Calculated properties

At the LDA level, lithium metathiogermanate (Cc, #9) (+3.38% shear strain between [001] and [010]) shows a computed min. direct gap of 2.136 eV.
According to HSE, antifluorite beryllium carbide has a computed min. direct gap of 5.144 eV.
According to GGA-PBE, gallium phosphide has a computed min. direct gap of 1.586 eV. In experiments on it, the smallest direct gap is 2.9 eV (sphalerite).
According to HSE06@PBE, indium monotelluride (C2/m, #12) (-1.5% biaxial strain in the (001) plane) (remark: doubtful: the step to a band edge, which was taken from another method's bands, may not hold here) has a computed min. direct gap of 0.665 eV. Measurements on unstrained InTe (I4/mcm) find a band gap of 0.22 eV (polycrystal, optical absorption).